Within DFT (PBE), vacancy-ordered double perovskite Cs2TeCl6 (under uniaxial strain of -1.6% in the [110] direction) is found to have an E_strain of 0.760 meV atom⁻¹ and a uniaxial stress (tension positive) of -0.220 GPa.

rhombohedral TaSi3C3Sn [No. 160] was studied in rev-vdW-DF2, where its E_form equals 0.08 eV per atom.

Within PBEsol+U, orthorhombic BaCoSO [No. 63] (-1% biaxial strain parallel to (100)) is found to have a calculated band gap of 1.14 eV. In experiments on unstrained BaCoSO (Cmcm), the band gap is 1.3 eV (single crystal, 295 K, optical conductivity from reflectance).

monoclinic Sc2GaAl3N6 [No. 8] was studied in MACE-MPA-0 (machine-learned potential), where its bulk modulus B equals 212 GPa.

hexagonal TaAs2 [No. 180] was studied in PET-OMat-S (machine-learned potential), where its volume equals 17.0 Å³ per atom.

Within MACE-MPA-0 (machine-learned potential), Ge13Si3 [P3m1] is found to have an E_form of 0.01 eV per atom.

Within PET-OMat-S (machine-learned potential), tetragonal MnFe3PdNi3 [No. 99] is found to have a second-order elastic constant C44 of 102.9 GPa, a ν (Hill average) of 0.319, a polycrystalline longitudinal sound velocity of 5.656 km/s, a speed of sound (shear waves, polycrystal) of 2.914 km/s and an elastic Debye temperature θ_D of 422.6 K.

Within PBE+D3(BJ), zinc-blende BeSe [F-43m] (-2.4% uniaxial strain along [111]) is found to have a minimum optical phonon frequency ω_min at the Γ point (imaginary modes negative) of 524.8 cm^-1, an average high-frequency dielectric constant of 6.088, a static refractive index n(0) averaged over directions of 2.467 and a refractive index difference n_e − n_o of -0.019. In experiments on unstrained BeSe (F-43m), the electronic permittivity is 6.1.

WMo [P2/m] was studied in DFT (PBEsol), where its volume equals 15.5 Å³ per atom.

KLiTa2O6 [R3] was studied in HSE06@PBE, where its calculated E_g (direct) equals 4.675 eV.

Within DFT (PBE), tetragonal ordered Hf0.25Zr0.25Ti0.5O2 [No. 119] is found to have a theoretical density of 5.487 g/cm³, an average distance from each atom to its closest neighbor of 1.862 Å, an a-axis length of 6.823 Å, a c of 6.416 Å and a ⟨d_NN⟩ (Ti site, 4-fold coordination) of 1.811 Å.

Within PET-MAD-S 1.6 (machine-learned potential), CsKTeCl6 [F-43m] is found to have a volume of 30.9 Å³ per atom.

TaCr7Co4As12 [Pm] was studied in DFT (PBE), where its a-axis length equals 5.571 Å, its cell length b equals 3.501 Å, its c equals 18.45 Å and its ∠(a, c) of the conventional cell equals 90.00 °.

Within MACE-MPA-0 (machine-learned potential), hexagonal Zr3Mo2Si3 [No. 193] is found to have a volume of 17.0 Å³ per atom.

Within GFN1-xTB (tight binding), orthorhombic SnSi5Ge6 [No. 25] (under uniaxial strain of -1% in the [100] direction) is found to have a volume of 23.7 Å³ per atom.

Within DFT (PBE), monoclinic ordered NbAs0.25P0.75 [No. 5] (+1% biaxial strain parallel to (001)) is found to have an a-axis length of 4.824 Å, a cell length b of 11.61 Å, a c of 4.757 Å, a theoretical density of 6.724 g/cm³, an average distance from each atom to its closest neighbor of 2.553 Å and a shortest Nb–neighbor distance in the first coordination shell of 2.541 Å.

orthorhombic Fe4Co5Pt [No. 65] was studied in DFT-LDA, where its magnetic moment per atom equals 1.92 Bohr magnetons per atom.

Within DFT-LDA, hexagonal Ru2B3 [No. 194] (-1% biaxial strain parallel to (10-10)) is found to have a mean density of states in a window of roughly ±0.2 eV centred on E_F of 0.191 states/eV per atom, an E_strain of 4.211 meV atom⁻¹ and a mean in-plane stress σ_∥ (positive = tensile) of -7.358 GPa.

rhombohedral ordered Ta0.5Nb0.5C [No. 166] was studied in PW91 (remark: doubtful: it includes the strain energy of another functional's geometry), where its total energy with respect to the P3m1-ordered phase equals -1.801 meV atom⁻¹.

Within PET-OMat-S (machine-learned potential), monoclinic YScN2 [No. 12] is found to have a bulk modulus B of 168 GPa.

Within DFT-LDA, trigonal Zn3SSe2 [No. 156] (under uniaxial strain of -0.5% in the [1-100] direction) is found to have a volume of 20.7 Å³ per atom.

Within PET-MAD-S 1.6+D3(BJ) (machine-learned potential), zinc-blende InP [F-43m] (-1% uniaxial strain along [111]) is found to have a minimum optical phonon frequency ω_min at the Γ point (imaginary modes negative) of 298.9 cm^-1.

Within PBE+rVV10L, B2 NiAl [Pm-3m] (on the lattice of NiGa) is found to have a calculated band gap of 0.00 eV. Experimentally, unstrained NiAl (CsCl structure, Pm-3m) has a band gap of 0 eV (metallic, no gap).

Within DFT (PBE), C15 ZrMn2 [No. 227] is found to have a theoretical density of 7.732 g/cm³, an average distance from each atom to its closest neighbor of 2.624 Å, an a-axis length of 7.017 Å and a ⟨d_NN⟩ (Mn site, 6-fold coordination) of 2.481 Å.